First-principles data

Task: estimate the PBE result for β-molybdenum digermanide.
Answer: volume 15.3 Å³/atom
In the lab, MoGe2 (Pnma) shows a volume of 15.65 Å³/atom (diffraction).